[DD-RSH-CAM] orthorhombic magnesium silicon nitride (Pna2_1, No. 33): computed Eg = 6.5 eV; vs expt.: band gap 5.6 eV (wurtzite-type superstructure, orthorhombic, powder, X-ray absorption and emission spectroscopy)
[PBEsol] wurtzite AlN (P63mc): bulk modulus = 201 GPa; vs expt.: bulk modulus 208 GPa (wurtzite, powder, high-pressure XRD)
[r2SCAN with spin-orbit coupling, by independent particles and with the shift to HSE06's gap, at 589 nm] BaGeO6Te (P-6c2, No. 188), gap: HSE06, wavelength: 589, thickness: 500: refractive index n at 589 nm with SOC (below the direct band gap) = 1.81, birefringence at 589 nm (if below the direct band gap, with SOC) = 0.024
[HSE06] rock-salt calcium monosulfide: formation enthalpy = -2.3 eV atom⁻¹; vs expt.: formation enthalpy -476.4 kJ/mol, or -2.469 eV/atom (298 K)
[r2SCAN+U] Cu8MgO16Sr7 (C2/m, No. 12): modulus of rigidity = 38 GPa, Young's modulus E = 103 GPa
[r²SCAN] Ag2S3Si (Cmc2_1, No. 36): r2SCAN high-frequency relative permittivity = 6.17
[r²SCAN] B3O6Sc (Ibam, No. 72): V/N = 9 Å^3/atom
[B3LYP] Mg26SnSe27 (Fm-3m): D_calc = 4.14 g/cm^3, energy relative to the most stable decomposition products = 135 meV/atom
[HSE06] Mg3MoO6 (R-3, No. 148): computed smallest valence-to-conduction band separation at the same k-point = 3.95 eV, computed Eg^SOC = 3.82 eV
[r2SCAN+rVV10] bismuth magnesium titanate (R3, No. 146): formation enthalpy = -2.3 eV atom⁻¹
[r²SCAN] Ge3Te2Se (P-3m1): formation enthalpy = 0.0 eV atom⁻¹
[r2SCAN+U] MgO2V (R-3m, No. 166): overpotential for water oxidation to O₂ = 1.86 V, free energy change from *OH to *O = 0.05 eV, OH adsorption free energy = -0.85 eV, unsigned offset of the step free energy ΔG(OH → O) from 1.6 eV = 1.55 eV
[r2SCAN+rVV10] CrMo7S16 (P-6m2, No. 187): D_calc = 4.78 g/cm^3, energy relative to the most stable decomposition products = 35 meV/atom, E_coh = 4.90 eV atom⁻¹
[r²SCAN] GaOY3(010) (Cmcm, No. 63) (remark: on (010), next to Y): EFS(H2 dissociation, adjacent fragments, r²SCAN) = -2.17 eV
[r²SCAN] C2N3Ti8 (C2/m, No. 12): computed Eg = 0.0 eV
[r²SCAN] CoFeNi3 (Cm, No. 8): bulk modulus = 210 GPa
[r²SCAN] C2Ta2Ti (C2/c, No. 15): D_calc = 11.37 g/cm^3, energy relative to the most stable decomposition products = 121 meV/atom, E_coh = 7.90 eV atom⁻¹, electronic DOS g(EF) = 0.55 per eV per atom
[r²SCAN] Al6Co5Mn (Cmmm, No. 65): root-mean-square Fermi speed ⟨v_F²⟩^(1/2) = 4.31 10⁵ m/s, plasma frequency for light polarized along a = 3.54 eV, b-axis plasma frequency = 2.77 eV, unscreened plasma frequency along c = 2.72 eV
[r²SCAN] O48RuW7Y16 (P1, No. 1): formation enthalpy = -3.2 eV atom⁻¹
[r2SCAN, against HSE06's band edges] BaTa6O16 (Amm2), Lu on Ta's site: donor ionization energy = 3.11 eV, defect acceptor level above the valence band edge = 0.59 eV, energy separation between the deepest defect level and the nearest band edge = 0.61 eV
[r2SCAN+U] Mo15O48PoY16 (P-1, No. 2): D_calc = 6.36 g/cm^3, energy relative to the most stable decomposition products = 63 meV/atom
[r²SCAN] CdAl4As4S (R3m): r2SCAN high-frequency relative permittivity = 7.64
[r²SCAN] La3MgN (Pm-3m, No. 221): formation enthalpy = -0.7 eV atom⁻¹
[HSE06] Ca2MnSi2O7 (P-421m): computed Eg = 4.5 eV